DFT results

| crystal | space group | case | experiment | method | remark | result |
|---|---|---|---|---|---|---|
| La2Rh3CuGa4 | P-4m2 | Pt substituting for Rh (4-fold site), 16.7% Pt | - | TASK | - | density of states within about 0.4 eV of the Fermi energy 0.605 states/eV per atom |
| C3Cu2S3 | P-1 | Rh dopant on a S site (site 1 of 3), substitution level 1/12 | - | GGA-PBEsol | - | substitution energy E_sub 2.83 eV |
| Co | Fm-3m | In at a substitutional site, substitution level 1/27 | - | PBEsol+DMFT | - | largest paramagnetic-state d-shell local moment at long times 0.898 Bohr magnetons; maximum instantaneous local moment of a d shell 1.668 Bohr magnetons |
| beta-B3Si | - | S dopant on a Si site (site 2 of 2), substitution level 1/8 | - | PET-OMAD-S (machine-learned potential) | - | substitution energy E_sub -0.27 eV |
| ilmenite-type LiNbO3 | R-3 | Se dopant on a Li site, substitution level 1/8 | - | AM05 | - | total spin magnetic moment of the cell 0.998 Bohr magnetons; largest atomic spin magnetic moment 0.348 Bohr magnetons |
| CaYAuSn intermetallic | F-43m | Zr dopant on a Ca site, dopant: Zr, 12.5% | - | SCAN+rVV10 | - | density of states within about 0.4 eV of the Fermi energy 0.416 states/eV per atom |
| Ba2LaFe3O9 (barium lanthanum iron oxide) | P-3m1 | neutral Ba vacancy, 45-atom supercell | - | GGA-PBEsol | - | density of states within about 0.4 eV of the Fermi energy 0.289 states/eV per atom; DOS spin polarization near E_F -34.11 %; total spin magnetic moment of the cell 31.11 Bohr magnetons; largest atomic spin magnetic moment 2.788 Bohr magnetons |
| ordered CoGa0.5Al0.5 | - | thin (110)-oriented layer, with a thickness of about 8 Å | - | HSE | - | calculated bandgap energy 0.00 eV |
| ordered Bi2Te2Se0.5S0.5 | P2/m | - | - | vdW-DF3-opt1 | doubtful: it includes the strain energy of another functional's geometry | alloy formation enthalpy from the R-3m parent compounds Bi2Te2Se and Bi2Te2S 2.258 meV per atom |
| Ba2CaCdSe8Ti2 | Pm | - | - | PET-OMat-S+D3(BJ) (machine-learned potential) | - | ΔE_f -1.35 eV atom⁻¹ |
| ordered Al0.125In0.875P0.25Sb0.75 | Pm | - | - | HSE | - | density of states within about 0.4 eV of the Fermi energy 0.038 states/eV per atom |
| Ta2O5 (tantalum oxide) | Cmmm | Ru dopant on a Ta site, substitution level 1/8 | - | MGGAC | - | total spin magnetic moment of the cell 3.022 Bohr magnetons |
| Sn3O4 (tin oxide) | P21/c | Te dopant on a Sn site (3-fold site), substitution level 1/12 | - | rVV10 | - | calculated E_LUMO − E_HOMO 0.801 eV |
| CsGaSe2 (cesium gallium selenide) | C2 | neutral Ga vacancy (site 2 of 2), 32-atom cell, μ_i = μ_i(pure element) | - | PET-OMat-S+D3(BJ) (machine-learned potential) | - | ΔE_f 3.40 eV |
| PdNiSn4 intermetallic | P4/mmm | - | - | revTPSS | - | density of states within about 0.4 eV of the Fermi energy 0.430 states/eV per atom |
| ZnTe (zinc telluride) | Pmmn | (010) surface, slab thickness = 13.2 Å | bulk ZnTe (F-43m): band gap 2.39 eV (2 K) | HSEsol | - | calculated bandgap energy 2.36 eV |
| Al2PAs | I-42d | - | - | MS-PBEl | - | ΔE_f -0.63 eV atom⁻¹ |
| ordered Hf1.5Zr0.5Pd | P4mm | (110) surface, slab thickness = 6.9 Å | - | r²SCAN | - | nearest-neighbor distance averaged over all atoms 2.761 Å; distance between the top and bottom atomic planes of the slab 4.581 Å; shortest interatomic distance 2.702 Å |
| Sn2Pt3SSe9 | P3m1 | neutral Se vacancy (site 3 of 9), 45-atom cell, from the pure elements | - | rVV10 | - | ΔE_f 1.90 eV |
| KZnAs (potassium zinc arsenide) | P-6m2 | P dopant on an As site, substitution level 1/12 | - | r²SCAN+rVV10 | - | substitution energy E_sub 0.03 eV |
| Co2Pd3Pt5Cu6 intermetallic | P1 | - | - | EAM (force field) | - | G_Hill 53.24 GPa; aggregate Young's modulus Y (VRH) 144.1 GPa; highest Γ-point phonon frequency of the simulation cell 252.0 cm^-1; Voigt-Reuss-Hill Poisson ratio ν_VRH 0.353; isotropic aggregate V_P 4.084 km s⁻¹; transverse sound velocity v_t of the polycrystalline aggregate 1.946 km s⁻¹ |
| La2Sc2BiSb (lanthanum scandium bismuth antimonide) | I4mm | (100) surface, slab thickness = 9.0 Å | - | GGA-PBEsol | - | density of states within about 0.2 eV of the Fermi energy 1.554 states/eV per atom |
| HfAl2Ga intermetallic | F222 | - | - | GGA-PBEsol | - | density of states within about 0.4 eV of the Fermi energy 0.330 states/eV per atom |
| LaCo4B4 (lanthanum cobalt boride) | P42/n | (001) surface, slab thickness = 5.6 Å | - | r²SCAN | - | work function φ 3.91 eV |